First-principles data

Q: What does DFT-HSE06 give for Mo10B4AsP (I422) (-1% uniaxial strain along [100])?
A: The cell volume per atom is 12.4 Å³ per atom.

Q: What does MACE-MPA-0 (machine-learned potential) give for Co2USi2 (Fmmm) ((001) in-plane biaxial strain of +1%)?
A: The strain energy per atom is 1.888 meV per atom and the average of the two in-plane principal stresses (tension taken as positive) is 2.056 GPa.

Task: estimate the DFT-PBEsol result for InAg6Ni2 (Immm).
Answer: wavenumber of the lowest-lying optical phonon at the Brillouin zone centre (negative if imaginary) 80.72 cm⁻¹

Q: What does DFT (LDA) give for Pd4TiHf2P4 (Pm) (-0.75% uniaxial deformation along [001])?
A: The calculated Eg is 0.00 eV.

Task: estimate the MS2 result for V4SiSe8 (F-43m).
Answer: magnetic moment per atom 0.60 Bohr magnetons per atom

Task: estimate the DFT-HSE06 result for InN (P42/mnm) ((001) in-plane biaxial strain of -1%).
Answer: strain perpendicular to the (001) plane 0.842 %

Q: What does DFT-r2SCAN give for PtNi3Mn (I4mm) (remark: not the ground state)?
A: The magnetic moment per atom is 1.30 Bohr magnetons per atom.

Q: What does rev-vdW-DF2 give for Sb2Se2Te (R3m)?
A: The cell volume per atom is 28.8 Å³ per atom.
As measured, Sb2Se2Te (R3m) has a volume of 28.79 Å³/atom (diffraction).

Task: estimate the SevenNet-0 (machine-learned potential) result for Cu6Sc2Ge (C2/m) (under 6 GPa).
Answer: cell volume per atom 13.9 Å³ per atom

Task: estimate the DFT-PBEsol result for ZnAg2Cl4 (Aem2).
Answer: cell volume per atom 24.6 Å³ per atom

Task: estimate the DFT-r2SCAN result for ZrSrN2 (R-3m).
Answer: calculated Eg 0.61 eV

Q: What does r²SCAN+D3(BJ)-ATM give for 4H-GeC (P63mc) (-4.5% axial strain along [0001] at fixed cross-section)?
A: The calculated Eg is 2.05 eV.

Q: What does DFT-HSE06 give for TaLaN2O (Fmmm)?
A: The calculated Eg is 1.63 eV.
In the lab, TaLaN2O (phase not stated) shows an optical gap of 2.0 eV (powder, diffuse reflectance onset).

Task: estimate the DFT-r2SCAN result for Ru3W (Imm2).
Answer: crystal density 14.30 g/cm^3, mean distance to the closest neighbouring atom 2.669 angstrom, lattice constant a 2.747 angstrom, b-axis length 8.686 angstrom, cell length c 4.741 angstrom and average distance from the W site to its 12 nearest neighbors 2.716 angstrom

Q: What does DFT (LDA) give for C7H9NO2S (P1)?
A: The calculated Eg is 3.93 eV.

Q: What does r²SCAN+rVV10 give for SiBr4 (C2/c)?
A: The onset energy of strong light absorption (abs. coeff. 10/μm) is 5.382 eV, the reflectance at 589 nm is 7.845 %, the RI at 589 nm is 1.778, the extinction coefficient k at 589 nm is 0.000, the RI at 193 nm is 2.486 and the extinction coefficient k at 193 nm is 0.384.

Q: What does DFT-r2SCAN give for Ta4Ir5Bi5 (I-4) (on the lattice of Ta4Ir5Sb5)?
A: The average electron effective mass is 0.68 m_0.

Q: What does DFT-PBEsol give for Ni4CoMn3 (P4/mmm) ((001) in-plane biaxial strain of +1.5%)?
A: The strain perpendicular to the (001) plane is -1.315 %.

Task: estimate the PET-OMat-S (machine-learned potential) result for VCsAs2O7 (C2) ((010) in-plane biaxial strain of +3%).
Answer: cell volume per atom 20.7 Å³ per atom

Task: estimate the r²SCAN+D3(BJ) result for C4H10Se (P1) (remark: doubtful).
Answer: lattice constant a 4.988 angstrom and cell length c 10.57 angstrom

Q: What does v2-sregTM give for Nb3ZrSi2 (Fmm2)?
A: The calculated Eg is 0.00 eV.

Q: What does DFT-r2SCAN give for CdCu2Ce2 (Immm) (remark: doubtful: it includes the strain energy of another functional's geometry)?
A: The formation energy per atom is -0.12 eV atom⁻¹.

Task: estimate the DFT-r2SCAN result for AlInBAs3 (P3m1) (ordering with P3m1 symmetry, 33% of pairs unlike).
Answer: density of electronic states g(E) within roughly 0.4 eV on either side of the Fermi level 0.047 states/eV per atom

Q: What does DFT-PBEsol give for W4CrSc (Cm)?
A: The density of electronic states g(E) within roughly 0.2 eV on either side of the Fermi level is 0.715 states/eV per atom.

Task: estimate the DFT-r2SCAN result for Ni2Au4VTa (C222) (with the lattice vectors of TaVPt4Ni2).
Answer: magnetic moment per atom 0.34 Bohr magnetons per atom

Q: What does DFT (LDA) give for cubic Laves phase Al2Pu (remark: not the ground state)?
A: The formation energy per atom is -0.38 eV atom⁻¹.
In the lab, it shows a formation enthalpy of -142.3 kJ/mol, or -0.4915 eV/atom (solution calorimetry).

Task: estimate the DFT-PBEsol result for Zr2B3 (Cmcm) (-1% uniaxial deformation along [001]).
Answer: cell volume per atom 11.2 Å³ per atom

Task: estimate the DFT-PBEsol result for Sn6AgCu (R-3).
Answer: density of electronic states g(E) within roughly 0.2 eV on either side of the Fermi level 0.448 states/eV per atom, arithmetic mean of the Voigt and Reuss shear moduli 14.80 GPa, Hill-averaged Young's modulus 41.17 GPa, elastic stiffness c11 90.25 GPa, elastic stiffness c12 59.82 GPa and elastic stiffness c13 52.72 GPa

Task: estimate the MACE-MPA-0 (machine-learned potential) result for ScAgS2 (P3m1).
Answer: cell volume per atom 21.3 Å³ per atom

Task: estimate the TASK result for TiHfFeLiO6 (R3).
Answer: highest spin moment of any atom 4.227 μ_B

Task: estimate the PET-OMat-S (machine-learned potential) result for SrMgZn2Ga2 (P-3m1).
Answer: elastic stiffness c44 17.94 GPa, Voigt-Reuss-Hill Poisson ratio ν_VRH 0.282, vL (polycrystal) 3.848 km s⁻¹, S-wave velocity of the polycrystalline material 2.118 km s⁻¹ and θD from elastic constants 253.2 K

Task: estimate the DFT-PBEsol result for BiIn2Au3Co2 (Pmm2).
Answer: density of electronic states g(E) within roughly 0.2 eV on either side of the Fermi level 0.873 states/eV per atom, electron spin polarization in an energy window around EF -56.65 % and highest spin moment of any atom 1.473 μ_B